According to PBE, RuCoPtNi (space group Pmmm) (on the lattice of FeCoPtNi) has a density of states within about 0.2 eV of the Fermi level of 1.586 states/eV per atom, a mean Fermi velocity of 2.730 10⁵ m/s, a spin polarisation near the Fermi level of -9.13 % and a largest spin moment on one atom of 1.365 μB.

As measured, LuFe2 (Fd-3m) has an ordered moment of 1.7 μB (for Fe, by neutron diffraction). According to LDA (VWN), C15 LuFe2 (space group Fd-3m) (spins alternating (001) planes) has a density of states within about 0.2 eV of the Fermi level of 1.741 states/eV per atom and a largest spin moment on one atom of 1.118 μB.

At the LDA level, MnFe2 (space group Cmmm) (+1.5% biaxial strain in the (001) plane) shows a density of states within about 0.2 eV of the Fermi level of 1.364 states/eV per atom, a spin polarisation near the Fermi level of 48.12 % and a largest spin moment on one atom of 2.216 μB.

At the MS2 level, Hg2CuZr (space group F-43m) (+3% biaxial strain parallel to (001)) shows a density of states within about 0.2 eV of the Fermi level of 0.404 states/eV per atom and a mean Fermi velocity of 5.593 10⁵ m/s.

At the PBE level, MoP (space group I4_1md) shows a density of states within about 0.2 eV of the Fermi level of 0.599 states/eV per atom and a mean Fermi velocity of 4.021 10⁵ m/s.

According to PBE, Zr2CSn MAX phase (space group P6_3/mmc) ([11-20] axis strained uniaxially by +0.8%) has a density of states within about 0.2 eV of the Fermi level of 0.408 states/eV per atom, an energy relative to the unstrained cell of 0.594 meV/atom and a uniaxial stress, positive in tension of 1.448 GPa.

At the PBE level, WZrSe8 (space group P422) shows a density of states within about 0.2 eV of the Fermi level of 0.295 states/eV per atom.

At the AM05 level, NiCoCaSb2 (space group I-4m2) shows a density of states within about 0.2 eV of the Fermi level of 0.852 states/eV per atom, a spin polarisation near the Fermi level of -27.54 % and a largest spin moment on one atom of 0.498 μB.

According to LDA, CuPt-ordered GaAs0.5Sb0.5 (space group R3m) ([1-100] axis strained uniaxially by -2%) has a density of states within about 0.2 eV of the Fermi level of 0.021 states/eV per atom, an energy relative to the unstrained cell of 3.038 meV/atom and a uniaxial stress, positive in tension of -1.950 GPa.

At the PBEsol level, TaWMoN3 (space group P3m1) shows a density of states within about 0.2 eV of the Fermi level of 0.473 states/eV per atom, a Drude plasma energy (mean over directions) of 5.564 eV, a Drude plasma energy (in the basal plane) of 5.820 eV, a Drude plasma energy (along c) of 5.012 eV, a resistivity times mean free path, ρλ (mean over directions) of 8.396 10⁻¹⁶ Ω m² and a resistivity times mean free path, ρλ (in the basal plane) of 7.718 10⁻¹⁶ Ω m².

At the PBEsol level, HfErC4 (space group Pmmm) (+0.5% biaxial strain parallel to (010)) shows a density of states within about 0.2 eV of the Fermi level of 0.876 states/eV per atom, a spin polarisation near the Fermi level of -78.48 %, a largest spin moment on one atom of 2.351 μB, an energy relative to the unstrained cell of 0.759 meV/atom and a mean in-plane stress, positive in tension of 2.467 GPa.

At the LDA level, CoAl (space group P63/mmc) shows a density of states within about 0.2 eV of the Fermi level of 0.925 states/eV per atom, a spin polarisation near the Fermi level of 0.81 % and a largest spin moment on one atom of 0.107 μB.

According to PBEsol, CrNbN2 (space group P4/mmm) (under uniaxial strain of +3% in the [100] direction, other dimensions fixed) has a density of states within about 0.2 eV of the Fermi level of 0.488 states/eV per atom, a mean Fermi velocity of 5.580 10⁵ m/s, a spin polarisation near the Fermi level of 9.30 %, a largest spin moment on one atom of 2.484 μB and a uniaxial stress, positive in tension of 13.71 GPa.

According to PW91, ReHfBa2O6 (space group P4/mmm) ([110], [001] shear strain component = +3.38%) has a density of states within about 0.2 eV of the Fermi level of 0.263 states/eV per atom, an energy relative to the unstrained cell of 4.245 meV/atom and a shear stress of 2.883 GPa.

At the PBE level, In4P3As (space group R-3m) (-2.4% biaxial strain in the (10-10) plane, other dimensions held) shows a density of states within about 0.2 eV of the Fermi level of 0.501 states/eV per atom, an energy relative to the unstrained cell of 13.34 meV/atom and a mean in-plane stress, positive in tension of -4.387 GPa.

According to LDA, 1T-CrS2 has a density of states within about 0.2 eV of the Fermi level of 0.734 states/eV per atom, a mean Fermi velocity of 2.441 10⁵ m/s, a spin polarisation near the Fermi level of 83.71 % and a largest spin moment on one atom of 2.117 μB.

According to WC, Ru has a density of states within about 0.2 eV of the Fermi level of 0.806 states/eV per atom and a mean Fermi velocity of 6.715 10⁵ m/s.

According to rev-vdW-DF2, Hf3BC2 (space group I4/mmm) (at p = 8 GPa) has a density of states within about 0.2 eV of the Fermi level of 0.264 states/eV per atom.

At the LDA level, CuNb (space group R-3m) shows a density of states within about 0.2 eV of the Fermi level of 0.825 states/eV per atom and a mean Fermi velocity of 5.494 10⁵ m/s.

According to PBE, a two-dimensional crystal of MoNbS4 has a density of states within about 0.2 eV of the Fermi level of 0.487 states/eV per atom.

According to WC, Al6WTi (space group C2/m) ([010] axis strained uniaxially by +1.5%) has a density of states within about 0.2 eV of the Fermi level of 0.291 states/eV per atom.

At the SCAN level, WTa2N3 (space group P-6) shows a density of states within about 0.2 eV of the Fermi level of 0.339 states/eV per atom.

At the LDA level, CoRe2B2 (space group P4/mbm) shows a density of states within about 0.2 eV of the Fermi level of 0.639 states/eV per atom.

According to PBEsol, Pt2NiSi6 (space group Immm) has a density of states within about 0.2 eV of the Fermi level of 0.271 states/eV per atom.